calcite-type ScBO3 (R-3c) by r2SCAN meta-GGA (remark: without LO-TO splitting) → highest phonon wavenumber at q = 0 (without LO–TO splitting) 1235 cm^-1
GaBP<sub>2</sub> (R3m, #160), under uniaxial strain of -0.5% in the [0001] direction by DFT (PBEsol) (remark: without LO-TO splitting) → highest phonon wavenumber at q = 0 (without LO–TO splitting) 728 cm^-1
Hf7NbN8 (C2/m) by SevenNet-l3i5 (machine-learned potential) (remark: without LO-TO splitting) → highest phonon wavenumber at q = 0 (without LO–TO splitting) 517 cm^-1
AgW (Pm-3m, #221), at p = 8 GPa by DFT (PBE) (remark: without LO-TO splitting) → highest phonon wavenumber at q = 0 (without LO–TO splitting) 166 cm^-1
alpha-cristobalite SiO<sub>2</sub> (P4<sub>1</sub>2<sub>1</sub>2, #92), [110], [001] shear strain component = +0.75% by BKS (force field) (remark: without LO-TO splitting) → highest phonon wavenumber at q = 0 (without LO–TO splitting) 1235 cm^-1; vs experiment: unstrained SiO2 (P41212): highest zone-centre phonon 1196 cm⁻¹ (powder, infrared spectroscopy)
cubic perovskite ZrSrO<sub>3</sub>, at p = 3 GPa by rigid-ion Morse (force field) (remark: without LO-TO splitting) → highest phonon wavenumber at q = 0 (without LO–TO splitting) 905 cm^-1
ZrWSiGe (Pmm2, #25) by PET-MAD-S 1.6 (machine-learned potential) (remark: doubtful: it relaxed to a cell whose proportions differ from the given one's by over 8%; without LO-TO splitting) → highest phonon wavenumber at q = 0 (without LO–TO splitting) 406 cm^-1
ordered Si<sub>0.5</sub>Ge<sub>0.5</sub>O<sub>2</sub> (I4<sub>1</sub>md, #109), under uniaxial strain of -2% in the [001] direction by DFT (PBEsol) (remark: without LO-TO splitting) → highest phonon wavenumber at q = 0 (without LO–TO splitting) 884 cm^-1
SrCl2 (Pnnm), on the lattice of CaCl2 by DFT-LDA (remark: without LO-TO splitting) → highest phonon wavenumber at q = 0 (without LO–TO splitting) 278 cm^-1
Sc3BSn (Pm-3m) by PET-OMat-S (machine-learned potential) (remark: without LO-TO splitting) → highest phonon wavenumber at q = 0 (without LO–TO splitting) 495 cm^-1
ordered W<sub>0.5</sub>Mo<sub>0.5</sub>S<sub>2</sub> (P-6m2, #187) by r2SCAN+rVV10 (remark: without LO-TO splitting) → highest phonon wavenumber at q = 0 (without LO–TO splitting) 472 cm^-1
InGaSe2 (R3m) by SevenNet-0+D3(BJ) (machine-learned potential) (remark: without LO-TO splitting) → highest phonon wavenumber at q = 0 (without LO–TO splitting) 254 cm^-1
Sn<sub>6</sub>O (P-31c, #163) by MACE-MPA-0 (machine-learned potential) (remark: without LO-TO splitting) → highest phonon wavenumber at q = 0 (without LO–TO splitting) 112 cm^-1
Sc<sub>3</sub>C<sub>2</sub>Cl (P-3m1, #164) by PET-OMAD-S (machine-learned potential) (remark: without LO-TO splitting) → highest phonon wavenumber at q = 0 (without LO–TO splitting) 601 cm^-1
Ti<sub>2</sub>SrPbO<sub>6</sub> (P4mm, #99) by MACE-MPA-0+D3(BJ) (machine-learned potential) (remark: without LO-TO splitting) → highest phonon wavenumber at q = 0 (without LO–TO splitting) 792 cm^-1
LuRbSe<sub>2</sub> (R-3m, #166), [11-20], [1-100] shear strain component = +4.5% by DFT (PBE) (remark: without LO-TO splitting) → highest phonon wavenumber at q = 0 (without LO–TO splitting) 169 cm^-1
Pd2Si (P-62m), at 5 GPa by DFT (PBEsol) (remark: without LO-TO splitting) → highest phonon wavenumber at q = 0 (without LO–TO splitting) 385 cm^-1
Au3Al2GaSe6 (Cm) by PET-OMat-S (machine-learned potential) (remark: without LO-TO splitting) → highest phonon wavenumber at q = 0 (without LO–TO splitting) 335 cm^-1
HfBa<sub>2</sub>O<sub>4</sub> (I4/mmm, #139), [001] axis strained by -3%, remaining dimensions unchanged by PET-OMat-S (machine-learned potential) (remark: without LO-TO splitting) → highest phonon wavenumber at q = 0 (without LO–TO splitting) 577 cm^-1
ordered Ge<sub>0.5</sub>Sn<sub>0.5</sub>O (P4mm, #99) by rev-vdW-DF2 (remark: without LO-TO splitting) → highest phonon wavenumber at q = 0 (without LO–TO splitting) 462 cm^-1
Al<sub>2</sub>Nb (I4/mmm, #139) by DFT (PBEsol) (remark: without LO-TO splitting) → highest phonon wavenumber at q = 0 (without LO–TO splitting) 327 cm^-1
SrGeCO (P3m1, #156), lattice parameters set to SrSnCO values by MACE-MPA-0 (machine-learned potential) (remark: without LO-TO splitting) → highest phonon wavenumber at q = 0 (without LO–TO splitting) 435 cm^-1
MoSeTe (P-3m1), -3.6% biaxial strain in the (0001) plane by PET-OMAD-S+D3(BJ) (machine-learned potential) (remark: without LO-TO splitting) → highest phonon wavenumber at q = 0 (without LO–TO splitting) 337 cm^-1
Hf<sub>2</sub>FeNaO<sub>6</sub> (Amm2, #38) by CHGNet 0.3.0 (machine-learned potential) (remark: not the ground state; without LO-TO splitting) → highest phonon wavenumber at q = 0 (without LO–TO splitting) 831 cm^-1
ordered InAs<sub>0.4</sub>Sb<sub>0.6</sub> (R3m, #160) by PET-OMat-S (machine-learned potential) (remark: without LO-TO splitting) → highest phonon wavenumber at q = 0 (without LO–TO splitting) 199 cm^-1
AlMoTiC (P-3m1, #164), +2% equibiaxial strain in (0001) by DFT (PBEsol) (remark: without LO-TO splitting) → highest phonon wavenumber at q = 0 (without LO–TO splitting) 636 cm^-1
Zn2SSe (P3m1) by DFT (PBE) (remark: without LO-TO splitting) → highest phonon wavenumber at q = 0 (without LO–TO splitting) 315 cm^-1
MoNb (Cmmm, #65), -1.5% equibiaxial strain in (100) by r2SCAN meta-GGA (remark: doubtful: differences from other cells or methods may come from unequal k-meshes, smearings or other settings; without LO-TO splitting) → highest phonon wavenumber at q = 0 (without LO–TO splitting) 259 cm^-1
HgTe (P3<sub>2</sub>21, #154), +1% equibiaxial strain in (0001) by DFT (PBE) (remark: without LO-TO splitting) → highest phonon wavenumber at q = 0 (without LO–TO splitting) 170 cm^-1; vs experiment: HgTe (zinc blende, F-43m): highest zone-centre phonon 116 cm⁻¹ (film, 1.5 K, resonant Raman scattering)
CuPt-ordered In<sub>0.5</sub>Ga<sub>0.5</sub>Sb (R3m, #160) by CHGNet 0.3.0 (machine-learned potential) (remark: without LO-TO splitting) → highest phonon wavenumber at q = 0 (without LO–TO splitting) 147 cm^-1
HfGeO<sub>4</sub> (P-4m2, #115) by SevenNet-l3i5 (machine-learned potential) (remark: without LO-TO splitting) → highest phonon wavenumber at q = 0 (without LO–TO splitting) 727 cm^-1
ordered GaP<sub>0.5</sub>As<sub>0.5</sub> (R3m, #160), lattice parameters set to In<sub>2</sub>PAs values by GFN1-xTB (tight binding) (remark: without LO-TO splitting) → highest phonon wavenumber at q = 0 (without LO–TO splitting) 235 cm^-1